Crystal; Space group; Case; Method; Remark; Result; experiment
Co7AuIn4; P-6m2; -; PBEsol; -; mean atomic volume 14.5 A^3/atom; -
Mn2Co4AlSn; R-3m; -; r2SCAN; -; "stiffness matrix element C13 86.50 GPa; stiffness matrix element C33 355.4 GPa; stiffness matrix element C44 91.83 GPa; maximum spin magnetic moment on a single atom 3.191 μB; ν (Hill average) 0.258; speed of sound (longitudinal, polycrystalline) 6.164 km s⁻¹"; -
Hf2Zr2SSe7; P3m1; ε_biax = +3% in the (0001) plane; PBEsol0; -; calculated VBM–CBM gap 1.77 eV; -
Hg4SnS5; R-3m; -; PBEsol; -; mean atomic volume 20.9 A^3/atom; -
La2RhAl4Ge2; I4/mmm; -; MACE-MPA-0 (machine-learned potential); -; compression modulus 87 GPa; -
Cs2CAs2; I4/mmm; -; r2SCAN; -; E_form -0.05 eV per atom; -
PtAgCuAl; Pmmm; [010]–[100] shear strain: +2.25%; MGGAC; -; "DOS near EF (about ±0.2 eV) 0.351 states/eV per atom; mean magnitude of the group velocity on the Fermi surface 7.565 10⁵ m/s"; -
ordered Sc0.5In0.5N; P3m1; uniaxial ε_[0001] = -3.6%, ε⊥ = 0; r2SCAN; doubtful; strain energy per atom 6.662 meV per atom; -
Ag2SiSe3; Cc; -; PET-OMat-S+D3(BJ) (machine-learned potential); -; "arithmetic mean of the Voigt and Reuss shear moduli 15.90 GPa; aggregate Young's modulus Y (VRH) 42.14 GPa; ν (Hill average) 0.325; speed of sound (longitudinal, polycrystalline) 3.236 km s⁻¹; polycrystalline transverse sound velocity 1.648 km s⁻¹; θD^el 194.1 K"; -
cubic lanthanum aluminum oxide; -; -; PBEsol; -; median photon energy of the optical transitions 8.644 eV; -
LaMg5Ga2; Immm; -; SevenNet-0 (machine-learned potential); -; frequency of the lowest Γ-point optical mode (negative values denote imaginary frequencies) 62.82 cm-1; -
MnNi4Ge6; I-42m; -; SevenNet-l3i5 (machine-learned potential); -; frequency of the lowest Γ-point optical mode (negative values denote imaginary frequencies) 36.30 cm-1; -
C6I2N4Te2; P21/c; at 6 GPa; r2SCAN+D3(BJ); -; DOS near EF (about ±0.4 eV) 0.177 states/eV per atom; -
B7As3Bi4; R3m; -; PET-OMAD-S (machine-learned potential); without LO-TO splitting; highest Γ-point phonon frequency 664 cm-1; -
C6H7NO3; P21/m; -; LDA; -; calculated Eg (direct) 3.537 eV; -
Y2C3; I-43d; +2.4% uniaxial strain along [001]; PET-OMat-S (machine-learned potential); -; mean atomic volume 14.2 A^3/atom; -
CaZrSeO6; P312; +1.6% (11-20) biaxial strain, out-of-plane dimension fixed; HSE06; -; "average nearest-neighbor distance 1.906 Å; distance from oxygen to the closest atom in its first coordination shell 1.798 Å; maximum first-shell bond length around oxygen 1.805 Å"; -
cubic scandium dodecaboride; -; -; SCAN+rVV10; -; mean atomic volume 7.7 A^3/atom; volume = 7.80 Å³/atom (diffraction)
ordered LaAs0.8Sb0.2; R-3m; -; SevenNet-l3i5 (machine-learned potential); -; "stiffness matrix element C44 43.49 GPa; ν (Hill average) 0.292; speed of sound (longitudinal, polycrystalline) 4.113 km s⁻¹; polycrystalline transverse sound velocity 2.229 km s⁻¹; θD^el 236.4 K"; -
Y3Te2Se2; C2/m; -; r2SCAN; -; average Y-site bond length (6 nearest neighbors) 2.968 Å; -
ZnCd3STe3; P3m1; -; PET-OMat-S (machine-learned potential); -; compression modulus 38 GPa; -
Ga3Al2P4Sb; R3m; ε_biax = -0.75% in the (11-20) plane; GFN1-xTB (tight binding); -; "strain energy per atom 0.937 meV per atom; mean biaxial stress (tension positive) -0.946 GPa"; -
Cu3SbS4; Amm2; Imm2-ordered; SevenNet-l3i5 (machine-learned potential); doubtful: a label or description may not fit the structure that was computed; E_form -0.17 eV per atom; Cu3SbS4 (I-42m): formation enthalpy = -200 kJ/mol (298 K, EMF)
Lu6TaO12; R-3; -; MACE-MPA-0 (machine-learned potential); -; E_form -3.64 eV per atom; -